First-principles data

| Compound | Symmetry | Case | experimental value | Method | Remark | Result |
|---|---|---|---|---|---|---|
| C$_{40}$H$_{60}$N$_2$O$_6$ | P-1 | at 4 GPa | C40H60N2O6 (P-1) at ambient pressure: volume 8.25 Å³/atom (120 K, diffraction) | r2SCAN+D3(BJ) | doubtful: the cell isn't fully relaxed | volume 6.7 Å³/atom |
| C1 In1 Mo2 | R3m | - | - | DFT-r2SCAN | - | DOS within ~0.2 eV of E$_F$ 0.549 states/eV per atom; average band velocity magnitude at E$_F$ 4.637 10⁵ m/s |
| Ag3 Pt4 Sn1 | I4/mmm | - | - | r2SCAN+rVV10 | - | optical reflectivity at a wavelength of 589 nm 58.25 %; refractive index n (λ = 589 nm) 2.408; k at 589 nm 3.385; refractive index n (λ = 193 nm) 1.530; k at 193 nm 1.661 |
| bismuth selenoiodide | P2$_1$/m | +0.5% (100) biaxial strain | - | rev-vdW-DF2 | - | m$_e$* 0.21 m_e |
| YSc2InN | P4/mmm | - | - | DFT (LDA) | doubtful: it includes the strain energy of another functional's geometry | formation energy -1.27 eV/atom |
| IrNiCu3Al5 | Cm | - | - | PET-OMat-S (machine-learned potential) | - | formation energy -0.43 eV/atom |
| Ta5 Ti2 | R-3m | - | - | EAM (force field) | - | VRH shear modulus G 57.82 GPa; E$_{VRH}$ 154.5 GPa; elastic modulus C$_{11}$ 250.9 GPa; elastic modulus C$_{12}$ 117.1 GPa; elastic modulus C$_{13}$ 101.0 GPa; elastic modulus C$_{33}$ 274.1 GPa |
| Ca1 H1 P1 Zn1 | P6$_3$mc | - | - | MACE-MPA-0 (machine-learned potential) | without LO-TO splitting | highest-frequency Γ mode without LO–TO splitting 1442 1/cm |
| MnAl | P4/mmm | spins parallel | - | WC | - | net spin moment 1.15 μ_B/atom |
| beta-tellurium dioxide | Pbca | -3% (001) biaxial strain | - | rev-vdW-DF2 | - | m$_e$* 0.47 m_e |
| As1 P1 Sc2 | P6$_3$/mmc | - | - | DFT-r2SCAN | - | DOS within ~0.2 eV of E$_F$ 0.133 states/eV per atom; VRH shear modulus G 65.60 GPa; E$_{VRH}$ 160.5 GPa; elastic modulus C$_{11}$ 168.9 GPa; elastic modulus C$_{12}$ 53.93 GPa; elastic modulus C$_{13}$ 59.17 GPa |
| Mo1 Pt1 Si3 Ti1 | Amm2 | uniaxial [001] strain of +1.2% | - | DFT-PBEsol | - | maximum first-shell Pt–neighbour separation r$_{max}$ 2.364 Å; ⟨ε$_⊥$⟩ -0.354 % |
| rutile germanium dioxide | P4$_2$/mnm | uniaxial [100] strain of -0.5% | - | PET-OMat-S (machine-learned potential) | - | total energy per atom referenced to zero strain 0.086 meV atom⁻¹; axial stress under uniaxial loading (tensile positive) -0.738 GPa |
| Ni9Al2Si | P4/mmm | at 4.5 GPa | - | DFT-r2SCAN | - | volume 10.5 Å³/atom |
| Al4 S1 Se3 | P3m1 | - | - | r2SCAN+D3(BJ) | - | m$_e$* 0.66 m_e |
| zinc titanium nitride | I4$_1$/amd | - | - | DFT-HSE06 | doubtful | calculated direct gap E$_g$,dir 1.542 eV |
| Br1 C1 N1 | R3m | - | - | r2SCAN+D3(BJ) | - | calculated band gap 5.68 eV |
| Hg1 Mg2 Se5 Zn2 | R3m | - | - | SevenNet-l3i5 (machine-learned potential) | - | formation energy -0.81 eV/atom |
| Al1 La1 Se2 | Cm | - | - | DFT-HSE06 | - | volume 24.7 Å³/atom |
| Co1 Ni2 Pd1 Si4 | Pm | +3% (001) biaxial strain | - | PET-MAD-S 1.6 (machine-learned potential) | - | total energy per atom referenced to zero strain 17.87 meV atom⁻¹; ⟨σ$_∥$⟩ (tension positive) 7.142 GPa |
| Ni12 Si7 Zr2 | P-3 | -3.6% (11-20) biaxial strain | - | rMS-RPBEl | - | DOS within ~0.4 eV of E$_F$ 0.474 states/eV per atom |
| Au1 Mg3 Si2 Y3 | P-62m | - | - | DFT-PBEsol | - | formation energy -0.72 eV/atom |
| Cu1 Ga2 Rh4 Zn1 | P4/mmm | - | - | DFT-r2SCAN | - | formation energy -0.54 eV/atom |
| Ag3 H7 Hf1 | Fmm2 | - | - | SevenNet-l3i5 (machine-learned potential) | doubtful: it relaxed to a cell whose proportions differ from the given one's by over 8% | volume 10.1 Å³/atom |
| Al5 Ni1 Pt1 Ru3 | P4mm | +4.5% shear, axes [001] and [100] | - | rev-vdW-DF2 | - | DOS within ~0.2 eV of E$_F$ 0.417 states/eV per atom |
| BaAg2PbSSe3 | Cm | - | - | DFT-PBEsol | - | optical reflectivity at a wavelength of 589 nm 27.04 %; refractive index n (λ = 589 nm) 2.807; k at 589 nm 0.946; refractive index n (λ = 193 nm) 1.394; k at 193 nm 1.858 |
| MgZn5S4Se2 | P3m1 | at 2 GPa | - | DFT-PBEsol | - | reciprocal of the direction-averaged inverse hole effective mass 0.395 m_e |
| Na2GaI3 | C2/m | C2/m order | - | MACE-MPA-0 (machine-learned potential) | - | bulk modulus K 16 GPa |
| Ba3 Ga2 Ge2 | Immm | - | - | DFT-PBEsol | - | bulk modulus K 36 GPa |
| Al2 Ga1 P3 | P3m1 | uniaxial [0001] strain of +0.8% | - | DFT-PBEsol | - | volume 20.4 Å³/atom |
| Ba1 Ca2 Sn1 | Cmcm | - | - | SCAN | - | calculated band gap 0.00 eV |
| Ag2 Ga4 In1 | C2/m | - | - | DFT-PBEsol | - | formation energy 0.03 eV/atom |